DFT results

HfTiSi2 (space group Pmc21), +4.5% biaxial strain in the (001) plane by PET-OMat-S (machine-learned potential) => average volume per atom 17 Å³/atom
Na2HOI (space group Pnma) by PBE+D4 => electron band mass 0.39 m_e
CaTi₂SnO₆ (space group Fm-3m) by SevenNet-l3i5 (machine-learned potential) => formation energy -2.6 eV atom⁻¹
TiW (space group Pm-3m), +1% biaxial strain in the (001) plane, other dimensions held by PBEsol => mean density of states in a window of roughly ±0.2 eV centred on EF 1.656 states/eV per atom, average Fermi velocity 4.493 10⁵ m/s, strain-induced change in total energy 3.821 meV per atom, average of the two in-plane principal stresses (tension taken as positive) 4.196 GPa
ordered Sc₀.₅In₀.₅N (space group P3m1), -3% biaxial strain in the (0001) plane, other dimensions held by r2SCAN => lowest Γ-point phonon frequency excluding acoustic modes (imaginary reported as negative) 114.8 cm-1, direction-averaged optical dielectric constant 6.091
C40 molybdenum disilicide by PBE => average volume per atom 14 Å³/atom [measured: MoSi2 (I4/mmm): volume 13.42 Å³/atom (diffraction)]
Pd3AgSn (space group R3m) by PBE => average volume per atom 18 Å³/atom
smithsonite (zinc carbonate) by WC => computed bandgap energy 3.8 eV